Within HSE06 hybrid DFT, PtN2O2 in R-3m is found to have a calculated lowest direct band-gap energy E_dir of 3.924 eV.

Sc3Ag3CrSe8 in R-3m was studied in HSE06 hybrid DFT (remark: doubtful: it includes the strain energy of another functional's geometry), where its enthalpy of formation equals -1.11 eV/atom.

Within r2SCAN+rVV10, Sc2MnTeO8 in Cmmm (non-spin-polarized) is found to have a V/N of 11.1 Å³/atom.

Within r2SCAN meta-GGA, BeCd3TeS3 in Amm2 is found to have a hole effective mass (harmonic mean over directions) of 0.335 mₑ and a median energy of optical transitions of 5.870 eV.

Within GW (G₀W₀@HSE06), Fe3AlInSi3 in P-1 (-1% biaxial strain in the (001) plane) (remark: doubtful) is found to have a calculated band-gap energy of 1.16 eV.

HfRh3B in Pm-3m was studied in WC, where its K0 equals 245 GPa.

Within PET-OMat-S (machine-learned potential), YbScRh2Te2 in P-4m2 is found to have an elastic stiffness constant C44 of 54.96 GPa, a ν (Hill average) of 0.290, a polycrystalline longitudinal sound velocity of 4.497 km/s, a polycrystalline shear wave velocity of 2.444 km/s and a Debye temperature ΘD from the average sound velocity of 291.0 K.

H8NC3Cl in P2_1/c was studied in vdW-DF3-opt2, where its hole effective mass (harmonic mean over directions) equals 3.425 mₑ.

Within r2SCAN+D3(BJ), C7H5NO5 in P-1 (+1.5% biaxial strain in the (001) plane, other dimensions held) is found to have a CBM effective mass of 3.71 mₑ.

Within DFT (PBEsol), Ni3ZnO7 in R-3 (+1% biaxial strain in the (0001) plane) is found to have a calculated band-gap energy of 0.72 eV.

Within DFT (PBEsol), V2GaB in P63/mmc (remark: without LO-TO splitting) is found to have a highest-frequency Γ mode without LO–TO splitting of 712 cm⁻¹.

Within PET-OMat-S (machine-learned potential), Ta8Si in I4/mmm (remark: doubtful: the cell is unstable against strain in DFT) is found to have a modulus of rigidity (Hill average) of 47.91 GPa, a Hill-averaged Young's modulus of 132.5 GPa, an elastic stiffness constant C11 of 225.7 GPa, an elastic stiffness constant C12 of 193.7 GPa, an elastic stiffness constant C13 of 152.7 GPa and an elastic stiffness constant C33 of 246.1 GPa.

Hg2Zn5S5Se2 in R3m (+1.6% biaxial strain in the (0001) plane, other dimensions held) was studied in HSE06 hybrid DFT, where its calculated band-gap energy equals 1.67 eV.

Within DFT (PBEsol), Cu6MoO8 in Pm-3 is found to have an enthalpy of formation of -0.80 eV/atom.

Within PBEsol+DMFT, Ti4O5 in I4/m is found to have a maximum long-time d-shell magnetic moment in the paramagnetic phase of 0.185 Bohr magnetons, a highest instantaneous on-site magnetic moment of the d electrons of 1.435 Bohr magnetons and a quasiparticle mass enhancement 1/Z of 1.369.

Within DFT-LDA, Au5Al2 in C2/c (remark: doubtful: it includes the strain energy of another functional's geometry) is found to have an enthalpy of formation of -0.30 eV/atom.

Within MACE-MPA-0 (machine-learned potential), Cu3AsS4 in P-43m (+1% uniaxial strain along [001]) is found to have a V/N of 18.7 Å³/atom. In the lab, unstrained Cu3AsS4 (Pmn21) shows a volume of 18.37 Å³/atom (diffraction).

lacunar spinel Ti4GaS8 was studied in PBEsol+DMFT, where its maximum long-time d-shell magnetic moment in the paramagnetic phase equals 0.288 Bohr magnetons, its highest instantaneous on-site magnetic moment of the d electrons equals 1.492 Bohr magnetons and its quasiparticle mass enhancement 1/Z equals 1.302.

C6H11NO2 in P-1 was studied in rVV10 (remark: doubtful: the cell isn't fully relaxed), where its CBM effective mass equals 2.61 mₑ.

Ca7Bi3O2 in I4/mmm (+0.8% biaxial strain in the (001) plane) was studied in HSEsol, where its DOS near EF (about ±0.4 eV) equals 0.328 states/eV per atom, its energy difference ΔE with respect to the unstrained lattice equals 0.797 meV atom⁻¹ and its average in-plane stress (σxx + σyy)/2 (tensile > 0) equals 0.609 GPa.

Within HSE06 hybrid DFT, HgCdZn2TeSe3 in Pm is found to have a V/N of 27.6 Å³/atom.

RbKCu4Cl4I2 in Pm ((100)-plane biaxial strain: +4.5%) was studied in DFT (PBEsol), where its energy difference ΔE with respect to the unstrained lattice equals 4.510 meV atom⁻¹ and its average in-plane stress (σxx + σyy)/2 (tensile > 0) equals 0.596 GPa.

Within optB88-vdW, Sr3Pd3Ga2Sn in Imm2 (remark: doubtful: it includes the strain energy of another functional's geometry) is found to have an enthalpy of formation of -0.63 eV/atom.

Fe3Si in Fm-3m was studied in DFT (PBEsol), where its magnetic moment equals 1.17 μB/atom. In the lab, it shows a saturation moment per atom of 1.2 μB (DO3, extrapolated to 0 K).